First-principles data

formula, space group, system, method, result, lab value
NbRuFe4, "F-43m, #216", -, MACE-MPA-0 (machine-learned potential), lowest q = 0 optical phonon frequency ν_opt (minus sign if imaginary) 113.5 cm^-1, -
InGaSb2, "Pmm2, #25", -, DFT-PBEsol, lowest q = 0 optical phonon frequency ν_opt (minus sign if imaginary) 30.96 cm^-1, -
CeSnO4, "P4/mmm, #123", -1.5% (001) biaxial strain, DFT-PBEsol, lowest q = 0 optical phonon frequency ν_opt (minus sign if imaginary) -250.7 cm^-1, -
Sn2SSe3, "C2/m, #12", -, rVV10, lowest q = 0 optical phonon frequency ν_opt (minus sign if imaginary) 37.03 cm^-1, -
Y3Al2InN6, "C2/m, #12", -, r2SCAN+D3(BJ)-ATM, "lowest q = 0 optical phonon frequency ν_opt (minus sign if imaginary) -320.8 cm^-1; average high-frequency dielectric constant 7.452; n_avg (long-wavelength limit, mean over directions) 2.730", -
LiScC, "F-43m, #216", "under uniaxial strain of +2% in the [111] direction, other dimensions fixed", DFT-PBEsol, lowest q = 0 optical phonon frequency ν_opt (minus sign if imaginary) 448.7 cm^-1, -
Mg4Pt3AuGa2, "C2, #5", +3% (001) biaxial strain, DFT-r2SCAN, lowest q = 0 optical phonon frequency ν_opt (minus sign if imaginary) 51.06 cm^-1, -
HfSn3S3Se5, "P3m1, #156", under uniaxial strain of +0.5% in the [11-20] direction, r2SCAN+D3(BJ), lowest q = 0 optical phonon frequency ν_opt (minus sign if imaginary) 14.43 cm^-1, -
YZrSnC, "P-6m2, #187", -, DFT-PBEsol, lowest q = 0 optical phonon frequency ν_opt (minus sign if imaginary) 59.35 cm^-1; phonon contribution to the basal-plane electrical resistivity at 300 K 15.05 μΩ cm; c-axis resistivity due to electron-phonon scattering at 300 K 111.0 μΩ cm; electron-phonon coupling constant λ 0.257; electron MFP at 300 K 10.44 nm, -
Mg2Cd2HgTe5, "Imm2, #44", -1.6% (100) biaxial strain, DFT-r2SCAN, "lowest q = 0 optical phonon frequency ν_opt (minus sign if imaginary) 22.20 cm^-1; average high-frequency dielectric constant 6.978; n_avg (long-wavelength limit, mean over directions) 2.642", -
ZrSeTe, "P-3m1, #164", -, r2SCAN+rVV10, lowest q = 0 optical phonon frequency ν_opt (minus sign if imaginary) 23.69 cm^-1, -
LiNbIrIn, "F-43m, #216", -, PET-OMat-S (machine-learned potential), lowest q = 0 optical phonon frequency ν_opt (minus sign if imaginary) 162.6 cm^-1, -
BeZn3S2Se2, "Cmm2, #35", +0.5% (001) biaxial strain, DFT-r2SCAN, "lowest q = 0 optical phonon frequency ν_opt (minus sign if imaginary) 83.44 cm^-1; average high-frequency dielectric constant 5.743; n_avg (long-wavelength limit, mean over directions) 2.397", -
NbTaSi2C4, "P3m1, #156", "under uniaxial strain of -2.4% in the [11-20] direction, other dimensions fixed", DFT-r2SCAN, lowest q = 0 optical phonon frequency ν_opt (minus sign if imaginary) 78.53 cm^-1, -
Sc2Br4ICl, "Cm, #8", -, MACE-MPA-0+D3(BJ) (machine-learned potential), lowest q = 0 optical phonon frequency ν_opt (minus sign if imaginary) 51.20 cm^-1, -
C5H3ClN2O2, "P1, #1", external pressure of 6 GPa, SevenNet-0+D3(BJ) (machine-learned potential), lowest q = 0 optical phonon frequency ν_opt (minus sign if imaginary) 71.15 cm^-1, -
YVO4, I41/amd, -, DFT-PBEsol, lowest q = 0 optical phonon frequency ν_opt (minus sign if imaginary) 87.87 cm^-1; lattice thermal conductivity (κxx + κyy + κzz)/3 at 300 K 8.233 W/m·K; κph(300 K) perpendicular to the c axis 7.202 W/m·K; c-axis component of the lattice thermal conductivity tensor at 300 K 10.29 W/m·K; Tr(κL)/3 at 300 K with zero isotopic mass variance 8.241 W/m·K, "thermal conductivity = 12.1 W/(m K) (along c, 295 K, quasi-one-dimensional flash method), thermal conductivity = 8.9 W/(m K) (in the basal plane, 295 K, quasi-one-dimensional flash method)"
Mg5STe4, "I-4m2, #119", -, r2SCAN+D3(BJ), "lowest q = 0 optical phonon frequency ν_opt (minus sign if imaginary) 41.59 cm^-1; average high-frequency dielectric constant 4.840; n_avg (long-wavelength limit, mean over directions) 2.200; extraordinary minus ordinary refractive index 0.014", -
Ta4AlW5, "P4/mmm, #123", "+1% biaxial strain parallel to (001), zero out-of-plane strain", EAM (force field), lowest q = 0 optical phonon frequency ν_opt (minus sign if imaginary) 46.74 cm^-1, -
HgHfPd, "P4/nmm, #129", using the MgHfPd cell parameters, DFT-r2SCAN, lowest q = 0 optical phonon frequency ν_opt (minus sign if imaginary) 55.96 cm^-1, -
PdSiS3, "C2/m, #12", under uniaxial strain of -0.75% in the [010] direction, rVV10, lowest q = 0 optical phonon frequency ν_opt (minus sign if imaginary) 52.86 cm^-1, -
2H delafossite YCuO2, -, -, DFT-PBEsol, lowest q = 0 optical phonon frequency ν_opt (minus sign if imaginary) 37.48 cm^-1; lattice thermal conductivity (κxx + κyy + κzz)/3 at 300 K 16.64 W/m·K; κph(300 K) perpendicular to the c axis 15.17 W/m·K; Tr(κL)/3 at 300 K with zero isotopic mass variance 16.88 W/m·K, -
Zr2Si, I4/mcm, -0.8% biaxial strain in the (001) plane, DFT-HSE06, lowest q = 0 optical phonon frequency ν_opt (minus sign if imaginary) 153.4 cm^-1, -
VSTe, "P3m1, #156", -, r2SCAN+D3(BJ), lowest q = 0 optical phonon frequency ν_opt (minus sign if imaginary) 20.42 cm^-1, -